First-principles data

crystal	symmetry	case	method	remark	result	measured
LaRu3Sn2	P6/mmm	-	WC	-	theoretical E_gap 0.0 eV	-
Sr3MgNb2O9 (strontium magnesium niobate)	P-3m1	-	DFT-PBE	-	electron band mass 0.70 mₑ	-
C49 TiSi2	Cmcm	-1.5% uniaxial strain along [010]	DFT-PBEsol	-	V/N 14 Å³ per atom	unstrained TiSi2 (Fddd): volume = 14.14 Å³/atom (diffraction)
Hf5NbC6	C2/m	-	MACE-MPA-0 (machine-learned potential)	-	Voigt–Reuss–Hill shear modulus 202.5 GPa; Young's modulus E in the Hill approximation 493.6 GPa; ν (Hill average) 0.219; aggregate compressional wave velocity VP 6.892 km/s; transverse sound velocity vt of the polycrystalline aggregate 4.134 km/s; Debye characteristic temperature from elastic data 589.0 K	-
ferruccite (NaBF4)	Cmcm	-	DFT-r2SCAN	-	lowest q = 0 optical phonon frequency ν_opt (minus sign if imaginary) 40.21 cm⁻¹; ε∞ (isotropic average) 1.753; static refractive index n(0) averaged over directions 1.324	refractive index = 1.301 (at 589 nm, least principal value, optical mineralogy)
HfZr2MoF12	R-3m	-	DFT-PBEsol	-	V/N 18 Å³ per atom	-
LaGdO3 (lanthanum gadolinium oxide)	P3m1	-	DFT-PBE	-	theoretical E_gap 3.2 eV	-
β-tin Ge	I41/amd	-	DFT-PBEsol	-	V/N 18 Å³ per atom	Ge (Fd-3m): volume = 22.64 Å³/atom (298 K, diffraction)
SrAg2Al2	I4/mmm	-	DFT (LDA)	-	density 5.655 g/cc; avg. NN distance rNN 2.748 Å; a 4.540 Å; length of lattice vector c 10.18 Å; Al-site bond length averaged over the 5 nearest neighbours 2.591 Å	-
NbSi3C2Ge2	Amm2	at 5 GPa	DFT-PBE	-	theoretical E_gap 0.0 eV	-
LaRu3Si2	P6/mmm	-	DFT-PBEsol	-	formation energy per atom -0.6 eV per atom	-
Fe5Co2Pt2Ni	P4/mmm	-2% uniaxial strain along [110]	DFT-PBEsol	-	average Poisson strain 0.751 %	-
Ti3Ta3C4Si2	P3m1	-	DFT (LDA)	-	theoretical E_gap 0.0 eV	-
InGaSeTe	R3m	+3% biaxial strain in the (0001) plane, other dimensions held	DFT (LDA)	-	strain energy per atom 14.69 meV atom⁻¹; direction-averaged in-plane stress σip (positive for tension) 2.609 GPa	-
NbCrSi	P-62m	-	r²SCAN+rVV10	doubtful: it includes the strain energy of another functional's geometry	formation energy per atom -0.5 eV per atom	-
In5NAs4	R3m	-	DFT-PBE	-	density of states within about 0.2 eV of the Fermi energy 0.100 states/eV per atom	-
CoNiGeSi	Pmc21	+3% uniaxial strain along [100]	DFT-PBEsol	-	density of states within about 0.2 eV of the Fermi energy 0.318 states/eV per atom; strain energy per atom 1.979 meV atom⁻¹; longitudinal stress in uniaxial tension (+) or compression (−) 1.219 GPa	-
Li2CdZnP2	R3m	-	PBE+D3	-	electron band mass 0.09 mₑ	-
wurtzite SnC	P63mc	-	PET-MAD-S 1.6 (machine-learned potential)	doubtful: it includes the strain energy of another functional's geometry	ΔE relative to Imm2 -299.2 meV atom⁻¹	-
Na6Te2O8FCl	Fm-3m	-	DFT-PBEsol	doubtful	Te-site bond length averaged over the 4 nearest neighbours 1.821 Å	-
FeCr2S4 (iron chromium sulfide)	Fd-3m	-	DFT-PBEsol	-	a 9.696 Å; density 4.198 g/cc; avg. NN distance rNN 2.257 Å; distance from iron to the closest atom in its first coordination shell 2.217 Å; longest Fe–neighbour distance in the first coordination sphere 2.217 Å	a = 9.966 Å (daubreeite, spinel type, 298 K, X-ray diffraction), density = 3.83 g/cm³ (daubréelite)
CsRbSn2Br6	P4/mmm	+1% biaxial strain in the (100) plane	DFT-PBE	-	theoretical E_gap 0.7 eV	-
SnSi5	P3m1	-2.4% biaxial strain in the (0001) plane	GFN1-xTB (tight binding)	-	V/N 23 Å³ per atom	-
YNbO4	P21	-	DFT-PBE	-	theoretical smallest valence-to-conduction band gap at the same k-point 2.940 eV	YNbO4 (C2/c): optical gap = 4.4 eV (luminescence excitation spectrum)
CdS (cadmium sulfide)	R3m	-	PET-MAD-S 1.6 (machine-learned potential)	-	ΔE relative to P63mc 0.27 meV atom⁻¹	-
Rb2PtS2	Immm	-1.5% biaxial strain in the (001) plane	DFT-PBE	-	longest S–neighbour distance in the first coordination sphere 2.380 Å; out-of-plane strain normal to (001) 0.829 %	-
NbP (niobium phosphide)	P-6m2	on the lattice of MoP	DFT-PBEsol	without LO-TO splitting	maximum zone-center phonon frequency (no LO-TO splitting) 430 cm⁻¹	unstrained NbP (I41md): highest zone-centre phonon = 391 cm⁻¹ (single crystal, Raman at room temperature)
CoCu3	Pmmm	+1% biaxial strain in the (001) plane	DFT-PBE	-	V/N 12 Å³ per atom	-
InBi (indium bismuthide)	Immm	-0.5% uniaxial strain along [100]	DFT-PBEsol	doubtful	strain energy per atom 0.195 meV atom⁻¹	-
Sn2S2SeTe	-	two-dimensional crystal	DFT-r2SCAN	doubtful: the cells may differ in a second way, such as a distortion that only some of them made, so their differences needn't come from the stated change	WF 5.2 eV	-
MgFe12Cd12Al4	I-43m	-	DFT-PBE	-	maximum local spin moment 2.370 Bohr magnetons	-
ScIn2GaO6	R3	-	SevenNet-l3i5 (machine-learned potential)	-	formation energy per atom -2.1 eV per atom	-